We ran SCAN+rVV10 on WVO<sub>4</sub> (Imm2) and found that its magnetic moment per atom is 0.37 μB/atom.

We ran GGA-PBEsol on TiFe<sub>2</sub>Co<sub>2</sub>Au (Imm2) ((001) plane strained biaxially by +2%, remaining dimensions unchanged) (remark: doubtful) and found that its magnetic moment per atom is 1.04 μB/atom.

When PdPtNi<sub>2</sub> (P4/mmm) is calculated with GGA-PBEsol, the magnetic moment per atom is 0.52 μB/atom.

We ran LDA on Mn<sub>2</sub>PtB<sub>2</sub> (Cmmm) and found that its magnetic moment per atom is 1.00 μB/atom.

When MnPd<sub>5</sub> (P-62m) (+6.75% [1-100]/[11-20] shear strain) is calculated with HISS (remark: not the ground state), the magnetic moment per atom is 0.96 μB/atom.

When BaMnZnF<sub>6</sub> (P312) is calculated with M05-2X, the magnetic moment per atom is 0.56 μB/atom.

We ran GGA-PBEsol on ScVSi (P4/nmm) and found that its magnetic moment per atom is 0.11 μB/atom.

When L12 MnPt<sub>3</sub> (Pm-3m) ((111) plane strained biaxially by +2%, remaining dimensions unchanged) is calculated with HSE, the magnetic moment per atom is 1.29 μB/atom. Experiment gives MnPt3 (Pm-3m) a net moment of 1.01 μB/atom (give or take 0.08, on a bulk sample).